Simulation summary

## SnBr₂ in P3̄m1, #164
HSE06+D3 results
calculated VBM–CBM gap: 2.47 eV
experiment: SnBr2 (Pnma): band gap 3.4 eV (powder, 300 K, diffuse reflectance)

## CuMgVO4 in Cmcm
r²SCAN results
atomic volume: 11.0 A^3/atom

## NiSi₆ in P3̄m1, #164
r²SCAN results
highest Γ-point phonon frequency without LO–TO splitting: 507 cm⁻¹
lowest optic-mode frequency ω_opt,min: 44 cm⁻¹
RMS phonon frequency: 311 cm⁻¹

## Cr₃Zn₂C in P4₁32, #213
r²SCAN results
calculated VBM–CBM gap: 0.00 eV

## Li₂CO₃ in Cmc2₁, #36
r²SCAN results
ρ: 2.18 g/cm^3
energy above the convex hull of competing phases: 26 meV atom⁻¹
cohesive energy: 5.21 eV per atom
experiment: Li2CO3 (monoclinic, C2/c): density 2.11 g/cm³ (298 K)

## Li3SbS3 in R3m
r2SCAN+rVV10 results
calculated E_g (direct): 3.07 eV

## LiSbS₂ in R3̄, #148
r²SCAN results
formation energy from the elements: -0.77 eV per atom

## half-Heusler HfIrAs
HSE results
calculated VBM–CBM gap: 0.23 eV

## ordered Na₀.₅Li₀.₅S in P6₃/mmc, #194
r²SCAN results
remark: without LO-TO splitting
highest phonon wavenumber at q = 0 (without LO–TO splitting): 487 cm⁻¹

## ScCoGe in P6̄2m, #189
r²SCAN results
ρ: 6.26 g/cm^3
energy above the convex hull of competing phases: 10 meV atom⁻¹
Fermi-level density of states: 0.29 per eV per atom

## KLiCd₃O₄ in Cm, #8
r²SCAN results
electron effective mass: 0.29 m_e

## NbOBr₂ in C2, #5
r2SCAN+rVV10 results
calculated Kane energy at the minimum direct band gap: 0.00 eV